- Ta5B6 [Cmmm]: the bands' velocities (r2SCAN, with PBEsol's spin-orbit correction) r²SCAN intraband plasma frequency with spin-orbit coupling correction, if any 4.99 eV
- AlSiP [R3m]: HSE06 hybrid DFT computed band gap 1.8 eV
- SnGeO4 [Cmmm]: AMSET without the carriers' screening of phonons (r2SCAN's bands fitted to HSE06's, with spin-orbit coupling) ratio of POP to total scattering rate for electrons in the pristine crystal at T = 600 K 97 %, best-to-worst-axis S²σ ratio at 600 K from AMSET, at the electron concentration that maximizes the best-axis S²σ 1.4, n-type PF_max at 600 K (AMSET, best axis) 2.4 μW/(cm K²), n-type electrical conductivity from AMSET at a carrier density of 10¹⁹ cm⁻³ and T = 600 K 57 S/cm, electron mobility at n = 10¹⁹ cm⁻³ and 600 K (AMSET) 36 cm²/Vs
- CdRh2Th2 [P4/mbm], (201) surface plane: r2SCAN+rVV10 surface formation energy 1.4 J m⁻²
- MgZrO3 [R3c]: PBE0 atomic volume 11 A^3/atom
- moganite (silica) [C2/c]: r2SCAN+rVV10 atomic volume 12 A^3/atom [lab value: volume 12.67 Å³/atom (298 K, diffraction)]
- MgTi2O4 [Cc]: r2SCAN+U (remark: the magnetic order is undecided) net magnetization 0.3 Bohr magnetons per atom
- Co2Fe [I4/mmm]: r2SCAN, from the optical spectrum plasma frequency of the conduction electrons 7.27 eV